LDA run on TiSn3S4Se4 (P3m1) finished: calculated band gap Eg = 0.2 eV
HSE06 run on Al5As2P2Sb (R3m) finished: calculated band gap Eg = 0.9 eV
HSE06 run on Cd3BAsO3 (P63/mmc), on the lattice of Ca3BAsO3 finished: calculated band gap Eg = 0.0 eV
HSEsol run on RuRhZnSn intermetallic (F-43m) finished: calculated band gap Eg = 0.0 eV
HSEsol run on beta-mercuric sulfide (F-43m) finished: calculated band gap Eg = 0.3 eV [measured: HgS (F-43m): optical gap 0.54 eV (film, absorption edge from transmission and reflection)]
r2SCAN+D3(BJ) run on TiCu3 intermetallic (I4/mmm), at the lattice parameters of TiAl3 finished: calculated band gap Eg = 0.0 eV
evGW0@r2SCAN run on Li2ScAlO4 (lithium scandium aluminum oxide) (I-42m) finished: calculated band gap Eg = 7.6 eV
HSE06 run on LaGaSe2 (lanthanum gallium selenide) (P21), (001) biaxial strain, ε = +2% finished: calculated band gap Eg = 1.1 eV
HSE06 run on Cs2SF4Cl2 (I4/m) finished: calculated band gap Eg = 3.2 eV
r2SCANh run on Ag2BaCaF2Te2 (P4mm) finished: calculated band gap Eg = 2.4 eV
HSEsol+SOC run on Sc2HfO5 (scandium hafnium oxide) (Cmcm) finished: calculated band gap Eg = 6.5 eV
vdW-DF-cx run on NaN3 (C2/m) finished: calculated band gap Eg = 4.0 eV